At the DFT-PBE level, ordered Sn$_{0.75}$Si$_{0.25}$O$_2$ in R-3 (remark: doubtful: it includes the strain energy of another functional's geometry) shows an E$_f$ of -1.68 eV per atom.

According to PBE0@PBE, NbTaAlYO$_8$ in P2 ([010] axis strained by +2%, remaining dimensions unchanged) has a calculated band gap of 5.97 eV.

According to DFT-PBEsol, Mg$_2$SO in P4/mmm ((001) in-plane biaxial strain of +1%) has a perpendicular strain ε$_⊥$ along the (001) normal of -0.506 %.

According to CHGNet 0.3.0 (machine-learned potential), ordered Sn$_{0.25}$Si$_{0.75}$ in R3m (fixed GeSi$_3$ cell) has a lowest zone-center optical phonon frequency (negative if imaginary) of 24.27 cm⁻¹.

According to PW91, Pd$_3$Co$_3$FeMn in Pmmm (+3% shear deformation between [100] and [001]) has a calculated band gap of 0.00 eV.

According to DFT-PBEsol, cubic SrTiO3 in Pm-3m (started as Pmmm) has a density ρ of 5.152 g/cc, an average nearest-neighbor distance of 2.109 angstrom, a cell parameter a of 3.896 angstrom and a smallest separation between any titanium atom and another atom of 1.948 angstrom. Measurements on it find a density of 5.1 g/cm³ (synthetic, specific gravity) and a = 3.905 Å (perovskite, 298 K).

At the DFT (LDA) level, ScAlO$_3$ (scandium orthoaluminate) in C2/m shows an average distance from the Sc site to its 4 nearest neighbors of 2.025 angstrom.

At the PBE0@PBE level, CdZn3O4 in Cm (+2.4% biaxial strain in the (001) plane) shows a calculated minimum direct band gap of 2.602 eV. In the lab, CdZn3O4 (alloy, P63mc) shows a band gap of 2.46 eV (film, near-band-edge luminescence).

According to DFT-HSE06, an isolated sheet of ordered WS$_{1.5}$Se$_{0.5}$ (ΔL/L$_0$ = +1% along the in-plane direction orthogonal to a shortest lattice vector, other dimensions clamped) (remark: doubtful) has an ionization potential (IP) of 5.73 eV.

According to DFT-PBEsol, Gd$_2$O$_3$ (gadolinium sesquioxide) in P-3m1 (fixed La$_2$O$_3$ cell) (remark: without LO-TO splitting) has an ω$_{max}$(Γ) of 419 cm⁻¹. In the lab, unstrained Gd2O3 (Ia-3) shows a highest zone-centre phonon of 569 cm⁻¹ (powder, Raman).

According to PBE+U, TiO$_2$ (titanium(IV) oxide) in P3$_1$21 (under uniaxial strain of +1% in the [11-20] direction) has an average electron effective mass of 1.44 m0. In the lab, unstrained TiO2 (anatase, I41/amd) shows an electron mass of 1 m_e (approximate).

At the RPBE level, Nb4C3Hf in P63/mmc (+3% biaxial strain in the (0001) plane, other dimensions held) shows a DOS within ~0.4 eV of E$_F$ of 0.621 states/eV per atom.

According to DFT-PBEsol, TiAlCN in R3m has a DOS within ~0.2 eV of E$_F$ of 0.074 states/eV per atom.

At the DFT-PBE level, AlCuNi in Cm (under uniaxial strain of +2.4% in the [001] direction) shows a cell parameter a of 10.38 angstrom, a length of lattice vector b of 2.775 angstrom, a length of lattice vector c of 5.327 angstrom, a density ρ of 6.656 g/cc, an average nearest-neighbor distance of 2.474 angstrom and a shortest Ni nearest-neighbour distance of 2.434 angstrom.

At the DFT-PBEsol level, an isolated sheet of ordered Cd$_{0.5}$Zn$_{0.5}$F$_2$ (uniaxial Δa/a$_0$ = +1.2%, with a the shortest lattice vector) shows an E(ε) − E(0) of 0.453 meV/atom and a uniaxial stress (tension positive) of 0.494 N/m.

According to DFT-PBE, GeHgSTe in P4/mmm has a DOS within ~0.2 eV of E$_F$ of 0.260 states/eV per atom and a mean carrier speed at the Fermi energy of 7.059 10⁵ m/s.